First-principles data

trigonal HfZrSn2S8 in P3m1, +0.8% biaxial strain in the (0001) plane by HSE06@PBE → calculated E_g 1.9 eV
stannite Cu2ZnGeSe4 by DFT-HSE06 → calculated E_g 0.8 eV [experiment: Cu2ZnGeSe4 (phase not stated): band gap = 1.6 eV (direct)]
trigonal Zn2TeSe in P3m1 by DFT (LDA) → calculated E_g 0.4 eV [experiment: ZnSe0.5Te0.5 (alloy, F-43m): band gap = 2.3 eV]
anatase-type SnO2 by GW (G0W0 from PBE) → calculated E_g 3.1 eV [experiment: SnO2 (P42/mnm): band gap = 3.6 eV (300 K, optical)]
tetragonal BaTiO3 by DFT-HSE06 → calculated E_g 3.3 eV [experiment: band gap = 3.3 eV (tetragonal)]
GeSi7 in P-43m by HSE06@PBE → calculated E_g 1.0 eV
tetragonal InGa2N3 in I-4m2, -2% uniaxial strain along [001] by GW (G0W0 from PBE) → calculated E_g 1.5 eV
GeSi9 in Cm, -1% uniaxial strain along [010] by DFT-PBE → calculated E_g 0.5 eV
cubic Nb6CoCu in Pm-3 by DFT-PBEsol → calculated E_g 0.0 eV
GaBCO, isolated sheet by DFT-PBEsol → calculated E_g 1.3 eV
willemite-II Si3N4, +2% uniaxial strain along [111], other dimensions held by HSE06@PBE → calculated E_g 5.4 eV [experiment: unstrained Si3N4 (amorphous): band gap = 5.0 eV (298 K)]
trigonal Cs2PdC2 in P-3m1, at 2 GPa by GW (G0W0 from LDA) → calculated E_g 2.5 eV